TaNiGe (P-6m2, hexagonal) by r2SCAN => density 12.27 g/cm3, average nearest-neighbour interatomic distance 2.477 Å, lattice parameter a 4.037 Å, lattice constant c 2.993 Å, average nearest-neighbor distance at the 3-coordinate Ge site 2.331 Å
CaYTiPt2 (I-4m2) by HSE06 (remark: without LO-TO splitting) => top zone-centre optical mode 243 cm^-1
TiCu3 (Fm-3m, cubic) by HSE06 => DOS near EF (about ±0.2 eV) 0.684 states/eV per atom, Fermi velocity averaged over the Fermi surface 3.919 10⁵ m/s, Hill-averaged shear modulus GH 35.33 GPa, Young's modulus (Voigt–Reuss–Hill average) 97.77 GPa, C11 225.7 GPa, C12 59.20 GPa
SrPdH6 (R-3m, rhombohedral), -2.25% strain along the [0001] axis, no transverse cell relaxation by r2SCAN => E_strained − E_unstrained 1.088 meV/atom, uniaxial stress (tension positive) -1.547 GPa
BeGeN2 (I-42d) by HSEsol => calculated lowest direct band-gap energy E_dir 4.416 eV [experiment: BeGeN2 (Pmc21): band gap = 4.9 eV (powder, diffuse reflectance)]
MgTe (magnesium telluride) (F-43m, cubic) by PET-MAD-S 1.6+D3(BJ) (machine-learned potential) => cell volume per atom 33 Å³/atom [experiment: MgTe (P63mc): volume = 33.00 Å³/atom (diffraction)]
Cu2SnS3 (dicopper tin trisulfide) (Imm2, orthorhombic) by HSE06 (remark: without LO-TO splitting) => top zone-centre optical mode 372 cm^-1
LaZr2Ir2 (I4/mmm, tetragonal) by WC => cell volume per atom 22 Å³/atom
Ta2TiSnS8 (P-1, triclinic) by rev-vdW-DF2 => heat of formation -1.1 eV per atom
Ta2NbCN2 (Ama2) by PBEsol => Debye temperature from elastic constants 557.5 K
MgIr2Sn2 (P-3m1, trigonal) by HSE06 => DOS near EF (about ±0.2 eV) 0.317 states/eV per atom
ZnZr6Sn (P-6m2, hexagonal) by r2SCAN => cell volume per atom 22 Å³/atom